DFT results

Within PBE+D3, Li3NaI4 [Pm-3m, cubic] is found to have a mean electron mass of 0.31 electron masses. Within PBEsol, NaK7S4 [P-43m, cubic] (remark: doubtful) is found to have a hole mass (harmonic mean over directions) of 3.162 m_e. As measured, Zr (P63/mmc) has a volume of 23.28 Å³/atom (diffraction). alpha-zirconium was studied in PET-OMAD-S (machine-learned potential), where its volume equals 22 Å³ per atom. Within PBEsol, rocksalt barium selenide (+1.5% biaxial strain in (001), no Poisson relaxation) is found to have an energy relative to the unstrained cell of 4.479 meV/atom and a mean in-plane stress, positive in tension of 1.446 GPa. InAl2N2Sb [I-4m2] was studied in PBEsol (remark: without LO-TO splitting), where its top optical phonon equals 647 cm⁻¹. Within PBE+U, Zn2STe [R3m, rhombohedral] (uniaxially strained by -0.5% along [0001]) is found to have a volume of 24 Å³ per atom. Within r2SCAN+D4, rocksalt potassium iodide is found to have a hole mass (harmonic mean over directions) of 1.080 m_e. rocksalt tin arsenide [Fm-3m, cubic] (uniaxially strained by +1% along [001]) was studied in r2SCAN, where its volume equals 24 Å³ per atom. Within PBEsol, AlGaBP3 [P3m1, trigonal] is found to have a lowest optical phonon at the zone centre (negative if imaginary) of 81.24 cm⁻¹, a mean lattice thermal conductivity at 300 K of 28.35 W/(m K), a lattice thermal conductivity across the c axis at 300 K of 31.78 W/(m K), a lattice thermal conductivity along the c axis at 300 K of 21.50 W/(m K) and a mean lattice thermal conductivity at 300 K with a single isotope of each element of 29.19 W/(m K). Within PBEsol, NiIn2 [I4/mcm] is found to have a volume of 18 Å³ per atom. Experimentally, V2AlC (P63/mmc) has a resistivity of 25 μΩ cm (211 MAX phase, 300 K) and a resistivity of 25 μΩ cm (300 K). vanadium aluminum carbide MAX phase [P6_3/mmc, hexagonal] was studied in r2SCAN, where its resistivity from phonons at 300 K (in the basal plane) equals 14.32 μΩ cm, its resistivity from phonons at 300 K (along c) equals 64.27 μΩ cm, its electron-phonon coupling constant λ equals 0.356 and its electrons' mean free path at 300 K equals 6.786 nm. Within r2SCAN, L10 AgPd is found to have a density of states within about 0.2 eV of the Fermi level of 0.382 states/eV per atom and a mean Fermi velocity of 7.948 10⁵ m/s. Experimentally, Sn (Fd-3m) at ambient pressure has a volume of 34.19 Å³/atom (diffraction). gray tin (tin) (external pressure of 2 GPa) was studied in PBEsol, where its volume equals 33 Å³ per atom. Within PBEsol, fluorite-type Sn2Pt (+3% [111] uniaxial strain, lateral dimensions fixed) is found to have a resistivity times mean free path, ρλ (in the basal plane) of 13.97 10⁻¹⁶ Ω m², a resistivity times mean free path, ρλ (along c) of 13.09 10⁻¹⁶ Ω m², an energy relative to the unstrained cell of 8.938 meV/atom and a uniaxial stress, positive in tension of 4.118 GPa. Within WC, RuTiCN [P3m1, trigonal] is found to have a density of states within about 0.2 eV of the Fermi level of 0.403 states/eV per atom and a mean Fermi velocity of 3.701 10⁵ m/s. CdHgSeTe [Pmm2, orthorhombic] was studied in Stillinger-Weber (force field), where its volume equals 31 Å³ per atom.